Compound; Symmetry; System; Functional; Result; observed
Si2GeSSe5; No. 156; -; HSE06; calculated min. direct gap 1.316 eV; -
In2GaAl2Sb5; R3m; -; HSE06; calculated min. direct gap 0.618 eV; -
Ta2O5; C2/m; at 12 GPa; HSE06; calculated min. direct gap 3.687 eV; Ta2O5 (Amm2) at ambient pressure: band gap 4.0 eV (powder, diffuse reflectance)
alpha-cristobalite SiO2; -; +1% (100) biaxial strain; r2SCANh; calculated min. direct gap 7.089 eV; unstrained SiO2 (P42/mnm): optical gap 8.75 eV (single crystal, 290 K, optical absorption threshold)
Al4BP5; R3m; -; evGW0@PBEsol; calculated min. direct gap 2.047 eV; -
YSH; No. 194; (11-20)-plane biaxial strain: +2%, cell clamped out of plane; SCAN0; "calculated min. direct gap 3.917 eV; E(ε) − E(0) 7.527 meV/atom; ⟨σ∥⟩ (tension positive) 4.473 GPa"; -
InB3N4; P-43m; +2% biaxial strain in the (111) plane, other dimensions held; SCAN; calculated min. direct gap 3.692 eV; -
Ag2MgI4; No. 111; -; TM; calculated min. direct gap 2.449 eV; -
α-As2Te3; -; +2% (001) biaxial strain; HSE06+D3; "calculated min. direct gap 0.785 eV; E(ε) − E(0) 3.826 meV/atom; ⟨σ∥⟩ (tension positive) 1.049 GPa"; unstrained As2Te3 (C2/m): band gap 1.0 eV (298 K)
FeC4O4; No. 72; lattice fixed to that of RuC4O4; DD-RSH-CAM+SOC; calculated min. direct gap 5.053 eV; -
Al4P3As; No. 115; +1.6% strain along the [100] axis, no transverse cell relaxation; revTPSS; calculated min. direct gap 1.432 eV; -
Sr2SiO4; No. 70; -; r2SCAN+D4; calculated min. direct gap 4.933 eV; -